First-principles data

Formula; Symmetry; Case; Method; Remark; Result; measured
D022 TaAl3; I4/mmm; at 16 GPa; PBE+SOC; -; density of states within about 0.2 eV of the Fermi level 0.123 states/eV per atom; -
β-Sn; I4_1/amd, No. 141; (001) in-plane biaxial strain of +3%; DFT (PBE); -; "density of states within about 0.2 eV of the Fermi level 0.534 states/eV per atom; mean Fermi velocity 12.14 10⁵ m/s; mean in-plane stress, positive in tension 2.461 GPa"; -
TiHf2C2N; I4mm, No. 107; -4.5% strain applied along the [110] axis; DFT (PBEsol); -; "density of states within about 0.2 eV of the Fermi level 0.236 states/eV per atom; energy relative to the unstrained cell 47.02 meV/atom; uniaxial stress, positive in tension -31.64 GPa"; -
W2MnB2; P4/mbm, No. 127; -; DFT (PBEsol); -; "density of states within about 0.2 eV of the Fermi level 0.482 states/eV per atom; spin polarisation near the Fermi level 11.38 %; largest spin moment on one atom 1.766 μB"; -
CoNiSi4; R-3m, No. 166; +3% strain applied along the [0001] axis; PW91; -; "density of states within about 0.2 eV of the Fermi level 0.188 states/eV per atom; energy relative to the unstrained cell 7.680 meV/atom; uniaxial stress, positive in tension 5.820 GPa"; -
kagome FeGe; -; -; DFT (PBEsol); -; "density of states within about 0.2 eV of the Fermi level 0.768 states/eV per atom; spin polarisation near the Fermi level -56.51 %; largest spin moment on one atom 1.347 μB"; ordered moment 1.5 μB (B35-type hexagonal kagome (CoSn type), single crystal, for Fe, neutron scattering)
Sn2CGe; Pm, No. 6; -; DFT (PBEsol); doubtful; density of states within about 0.2 eV of the Fermi level 0.365 states/eV per atom; -
MoSnS2Te2; -; two-dimensional structure; DFT (PBE); -; density of states within about 0.2 eV of the Fermi level 0.416 states/eV per atom; -
La2WMoN6; Pmm2; +1.2% uniaxial strain along [010]; RPBE; -; density of states within about 0.2 eV of the Fermi level 0.088 states/eV per atom; -
Li2BiVO6; P4/m, No. 83; -; DFT (PBEsol); doubtful; density of states within about 0.2 eV of the Fermi level 0.130 states/eV per atom; -
YBr; P-3m1, No. 164; in the YI lattice; rVV10; -; "density of states within about 0.2 eV of the Fermi level 1.563 states/eV per atom; mean Fermi velocity 1.728 10⁵ m/s; elastic constant C11 28.65 GPa; elastic constant C12 15.39 GPa; elastic constant C13 -2.61 GPa; elastic constant C33 -3.91 GPa"; -
NbMoPt6; P-6m2; -; WC; -; density of states within about 0.2 eV of the Fermi level 0.589 states/eV per atom; -
Re2Pt2SnSb; R3m; -; SCAN; -; "density of states within about 0.2 eV of the Fermi level 0.691 states/eV per atom; spin polarisation near the Fermi level -5.10 %; largest spin moment on one atom 1.535 μB"; -
WAg; Pm-3m, No. 221; at p = 8 GPa; r2SCAN meta-GGA; -; "density of states within about 0.2 eV of the Fermi level 1.133 states/eV per atom; mean Fermi velocity 4.068 10⁵ m/s"; -
Pb2TiMnO6; P4/mmm, No. 123; (001) in-plane biaxial strain of -1%; DFT (PBE); -; "density of states within about 0.2 eV of the Fermi level 0.139 states/eV per atom; spin polarisation near the Fermi level 92.65 %; largest spin moment on one atom 2.702 μB; energy relative to the unstrained cell 2.391 meV/atom; mean in-plane stress, positive in tension -3.039 GPa"; -
AuGaSe2; C2/m, No. 12; -; DFT (PBE); -; "density of states within about 0.2 eV of the Fermi level 0.433 states/eV per atom; mean Fermi velocity 6.351 10⁵ m/s"; -
ScCu2; I4/mmm, No. 139; -; r2SCAN meta-GGA; -; "density of states within about 0.2 eV of the Fermi level 0.346 states/eV per atom; mean Fermi velocity 5.420 10⁵ m/s"; -
HfWN; P31m; +1.6% biaxial strain in the (11-20) plane; DFT-LDA; -; "density of states within about 0.2 eV of the Fermi level 0.297 states/eV per atom; energy relative to the unstrained cell 11.01 meV/atom; mean in-plane stress, positive in tension 8.399 GPa"; -
B2 W0.5Mo0.5; Pm-3m, No. 221; -; PBE+rVV10L; -; density of states within about 0.2 eV of the Fermi level 0.520 states/eV per atom; -
Ni3Sb; Pm-3m, No. 221; -; DFT (PBE); -; "density of states within about 0.2 eV of the Fermi level 0.925 states/eV per atom; mean Fermi velocity 2.539 10⁵ m/s"; -
MoReS4; P-6m2, No. 187; -; DFT-LDA; -; density of states within about 0.2 eV of the Fermi level 0.622 states/eV per atom; -
AuHgH3; Pm-3m, No. 221; -; DFT (PBEsol); -; "density of states within about 0.2 eV of the Fermi level 0.389 states/eV per atom; elastic constant C11 101.9 GPa; elastic constant C12 87.31 GPa; elastic constant C44 -26.80 GPa"; -
LaIn2Bi2As; P-6m2; at 1 GPa; DFT (PBE); doubtful; density of states within about 0.2 eV of the Fermi level 0.133 states/eV per atom; -
AuInSn3; Cc; -0.5% biaxial strain in the (100) plane; DFT (PBE); -; "density of states within about 0.2 eV of the Fermi level 0.427 states/eV per atom; mean in-plane stress, positive in tension -0.392 GPa"; -